First-principles data

orthorhombic Ag2GeS3 [Cmc21], r2SCAN-optimized structure by G0W0@r2SCAN, plus r2SCAN's shift by spin-orbit coupling → theoretical energy gap 1.88 eV; vs measured: band gap = 1.98 eV (optical absorption edge)
orthorhombic Hf2RhPt [Cmcm] by r²SCAN → EFG tensor eigenvalue Vzz for Pt 17.5 ×10²¹ V/m², asymmetry parameter of the electric field gradient at Pt 0.28
orthorhombic Ga5As3Se3 [Pmm2] by r2SCAN+rVV10 → Ga root mean square displacement (1D RMSD) at 298 K 0.100 Å, As root mean square displacement (1D RMSD) at 298 K 0.091 Å, Se root mean square displacement (1D RMSD) at 298 K 0.106 Å
monolayer BiITe stacked on monolayer WSi2N4 by HSE06 with a spin-orbit shift → theoretical energy gap of the bottom layer 2.730 eV, theoretical energy gap of the top layer 0.974 eV
CeMgPd [P-62m] by r²SCAN → imaginary part of the dielectric constant due to interband transitions at 3 eV 8.7, imaginary part of the dielectric constant due to interband transitions at 5 eV 6.0
monoclinic TlVO2(SO4)·3H2O [P21] by r²SCAN → Tl root mean square displacement (1D RMSD) at 0 K 0.046 Å, V root mean square displacement (1D RMSD) at 0 K 0.044 Å, H root mean square displacement (1D RMSD) at 0 K 0.142 Å, S root mean square displacement (1D RMSD) at 0 K 0.045 Å, O root mean square displacement (1D RMSD) at 0 K 0.069 Å
rhombohedral Bi3InSe6 [R3m], hole-type charge carriers by r2SCAN + spin-orbit coupling (remark: The undoped crystal's own electrons and holes change the coefficient by 10 μV/K or more up to 10¹⁸ per cm³ at 300 K, up to 10¹⁹ at 600 K and up to 10²⁰ at 900 K, and the second set's often at heavier doping and lower temperature too. Those values, of which some even have their sign reversed, hang on the gap, and on giving electrons and holes the same relaxation time. r2SCAN usually makes a gap too narrow. HSE06 gives these bands a gap of 0.29 eV) → highest power factor normalised by the relaxation time at 900 K 31 ×10¹⁰ W/(m K² s)
non-crystalline Hf–O (33.3 at.% Hf and 66.7 at.% O), iron at an interstitial site (Fe_i), site-averaged by HSE06 (remark: this method failed its lab check; a learned potential made the glass) → transition level (4+/3+) above Ev 0.59 eV
orthorhombic Ba2InAlSe5 [Cmc21] by r2SCAN+rVV10 → vibrational free energy at 200 K -7 meV atom⁻¹
trigonal Sr5Ta4O15 [P-3c1], conduction electrons by r2SCAN + spin-orbit coupling → S at carrier concentration 1e+18 cm⁻³ and T = 300 K -541 μV/K, S at carrier concentration 1e+19 cm⁻³ and T = 300 K -343 μV/K, S at carrier concentration 1e+20 cm⁻³ and T = 300 K -154 μV/K, S at carrier concentration 1e+21 cm⁻³ and T = 300 K -79 μV/K
orthorhombic LiCaN [Pnma], hole-type charge carriers by HSE06 + spin-orbit coupling → S at carrier concentration 1e+18 cm⁻³ and T = 900 K 866 μV/K, S at carrier concentration 1e+19 cm⁻³ and T = 900 K 668 μV/K, S at carrier concentration 1e+20 cm⁻³ and T = 900 K 470 μV/K, S at carrier concentration 1e+21 cm⁻³ and T = 900 K 276 μV/K
tetragonal YMgSb2 [P4/nmm] by r2SCAN+rVV10 → net spin moment 0.00 μB/atom
TaV6Mo2 [C2/m] by r²SCAN → single-crystal elastic constant C12 116 GPa
monoclinic Ba2LaTaO6 [P21/c], lanthanum-on-tantalum antisite (La_Ta) by r2SCAN with HSE06 band edges (remark: further charges may be stable) → transition level (0/2−) above Ev 1.35 eV, transition level (0/2−) below Ec 3.74 eV
alpha-NaFeO2-type SrHfN2, hafnium-on-strontium antisite (Hf_Sr), growth conditions giving the lowest defect formation energy by r2SCAN with HSE06 band edges (remark: further charges may be stable) → E_form (EF at midgap) -1.08 eV
monoclinic Ce2NiIr [P21/m] by r²SCAN → modulus of the iridium nuclear quadrupole coupling e²Qq/h 530 MHz, highest nuclear quadrupole resonance frequency of iridium 293 MHz